C10H7N3 (space group P-1), +2.4% isotropic strain within the (010) plane
functional: rVV10
volume: 10.3 Å³ per atom
measured: unstrained C10H7N3 (P-1): volume = 10.56 Å³/atom (293 K, diffraction)

PuNi3 (space group R-3m)
functional: PBEsol
remark: doubtful
net magnetic moment: 1.13 μB per atom

A15 Mo3Al
functional: LDA
density of states within about 0.2 eV of the Fermi level: 0.459 states/eV per atom

LuAgSe2 (space group P-421m)
functional: HSEsol
calculated smallest direct gap: 1.849 eV

Ti3PtSi4 (space group Pm)
functional: PBEsol
volume: 14.5 Å³ per atom

C12H8Br2AuN4 (space group P-1)
functional: MS-PBEl
remark: doubtful: the average over energy may be far from the value at the Fermi level itself, and can even change the other way
density of states within about 0.4 eV of the Fermi level: 0.104 states/eV per atom

SrPdCuAsSb (space group P4/nmm)
functional: MS-B86bl
formation energy: -0.67 eV per atom

ordered Cd0.75Zn0.25S (space group R-3m), at 8 gigapascals
functional: B1WC
calculated smallest direct gap: 1.051 eV
median energy of the optical transitions: 5.849 eV

ErAlB2O6 (space group R-3)
functional: SevenNet-0 (machine-learned potential)
volume: 9.8 Å³ per atom

36H-SiC, +3% uniaxial strain parallel to [0001]
functional: EDIP (force field)
volume: 10.6 Å³ per atom
measured: unstrained SiC (P3m1): volume = 10.33 Å³/atom (diffraction)

GdHgGa (space group P63/mmc)
functional: SevenNet-l3i5 (machine-learned potential)
remark: without LO-TO splitting
highest zone-center phonon frequency: 168 cm⁻¹

C14H18Au2Cl4N2 (space group C2/m), -0.75% isotropic strain within the (001) plane
functional: DD-RSH-CAM
calculated band gap: 3.88 eV